First-principles data

formula	symmetry	case	functional	remark	result	expt.
low quartz (silicon dioxide)	-	+0.75% axial strain in the [0001] direction	PBEsol	without LO-TO splitting	highest phonon wavenumber at q = 0 (without LO–TO splitting) 1142 cm⁻¹	unstrained SiO2 (P3221): highest zone-centre phonon = 1157 cm⁻¹ (1.5 K, infrared reflectivity fit)
monoclinic PtPdMn$_2$	C2/m	-	WC	not the ground state	magnetization M 2.02 Bohr magnetons per atom	-
tetragonal ZrNbCN	P4/mmm	-	PBE	-	electronic density of states near the Fermi level (within about 0.2 eV) 0.375 states/eV per atom; mean Fermi velocity ⟨v$_F$⟩ 7.601 10⁵ m/s	-
Cu	Fm-3m	-	rev-vdW-DF2	-	electronic density of states near the Fermi level (within about 0.2 eV) 0.297 states/eV per atom; mean Fermi velocity ⟨v$_F$⟩ 11.09 10⁵ m/s; Hill-averaged shear modulus G$_H$ 52.16 GPa; Young's modulus E in the Hill approximation 140.0 GPa; C$_{11}$ 183.9 GPa; C$_{12}$ 129.8 GPa	shear modulus = 44 GPa (approximate value), Young's modulus = 117 GPa (fcc), C11 = 168.4 GPa (single crystal, 300 K, adiabatic), C12 = 122 GPa
TiSi2O6	C2	+2% uniaxial strain along [010]	LDA	-	calculated E$_g$ (direct) 4.316 eV	-
rock-salt TiN	Fm-3m	+0.5% uniaxial strain along [001]	LDA	-	lowest Γ-point phonon frequency excluding acoustic modes (imaginary reported as negative) 536.0 cm⁻¹	-
rhombohedral ordered SnS$_{0.5}$Se$_{0.5}$	R$\bar{3}$m	(11$\bar{2}$0) biaxial strain, ε = -0.5%	PET-OMat-S (machine-learned potential)	-	volume 26.2 Å³ per atom	-
hexagonal In$_2$GaAlO$_6$	P$\bar{6}$m2	-	PBEsol	-	Hill-averaged shear modulus G$_H$ 82.80 GPa; Young's modulus E in the Hill approximation 217.1 GPa; C$_{11}$ 287.7 GPa; C$_{12}$ 152.7 GPa; C$_{13}$ 135.9 GPa	-
rhombohedral MgZnSn$_2$O$_6$	R3	-	PBE	-	orientationally averaged effective hole mass (harmonic average) 2.162 mₑ	-
tetragonal ordered Na$_{0.8}$Li$_{0.2}$H	I4/mmm	-	PBE	-	density 1.323 g/cm³; mean nearest-neighbor separation 2.244 Å; unit-cell parameter a 3.338 Å; unit cell dimension c 23.41 Å; average distance from the H site to its 6 nearest neighbors 2.354 Å	-
FeNi2Ge	P4/mmm	-1% biaxial strain in the (001) plane	SevenNet-0 (machine-learned potential)	not the ground state	volume 11.6 Å³ per atom	-
monoclinic CSi$_3$	C2	-	r2SCAN	-	density 2.685 g/cm³; mean nearest-neighbor separation 1.927 Å; unit-cell parameter a 6.738 Å; b-axis lattice constant 5.658 Å; unit cell dimension c 6.838 Å; cell angle beta (conventional cell) 114.0 degrees	-
PdCrO$_2$ delafossite	-	-	PBE	not the ground state	unit-cell parameter a 2.973 Å; unit cell dimension c 18.12 Å; density 6.839 g/cm³; mean nearest-neighbor separation 1.994 Å; distance from chromium to the closest atom in its first coordination shell 1.983 Å; d$_{max}$ from Cr to its first coordination shell 1.983 Å	a = 2.923, c = 18.093 Å (delafossite, 300 K, hexagonal setting, synchrotron X-ray powder diffraction)
Ga3AsSb2	P3m1	-	PBE+D3	doubtful	electronic density of states near the Fermi level (within about 0.2 eV) 0.036 states/eV per atom	-
MgGeN2	P3m1	+1.6% uniaxial strain along [0001], other dimensions held	HSE06	-	calculated band gap 1.15 eV	MgGeN2 (Pna21): band gap = 4.28 eV (film, optical transmittance)
hexagonal LuH$_3$O$_3$	P6$_3$	(11$\bar{2}$0) biaxial strain, ε = -1.5%	PBEsol	-	conduction-band effective mass 0.48 mₑ	-
PtSe2	-	sheet	HSE03	-	valence band maximum below the vacuum level 6.10 eV	-
TaCo2	Fd-3m	-	r2SCAN	-	magnetization M 1.01 Bohr magnetons per atom	-
monoclinic ordered Sn$_{0.5}$Si$_{0.5}$O$_2$	P2$_1$	[001], [010] shear strain component = +0.75%	r2SCAN	doubtful	orientationally averaged effective hole mass (harmonic average) 5.359 mₑ	-
InAl2AsBi2	Cm	-	PET-OMAD-S (machine-learned potential)	-	ΔH$_f$ -0.02 eV/atom	-
trigonal K$_2$Al$_2$SSe$_3$	P3m1	-	HSE06	-	calculated E$_g$ (direct) 0.658 eV	-
orthorhombic ordered InAs$_{0.5}$Sb$_{0.5}$	Pmn2$_1$	-	PET-OMat-S (machine-learned potential)	-	volume 32.9 Å³ per atom	-
cubic cesium chloride	Pm$\bar{3}$m	-4.5% (110) biaxial strain, out-of-plane dimension fixed	PBE	-	total (electronic + ionic) dielectric constant 7.7	unstrained CsCl (Pm-3m): static permittivity = 7.2 (table mostly at 300 K)
hexagonal Ru$_3$Al$_2$	P$\bar{6}$m2	-	LDA	doubtful: the average over energy may be far from the value at the Fermi level itself, and can even change the other way	electronic density of states near the Fermi level (within about 0.2 eV) 1.208 states/eV per atom	-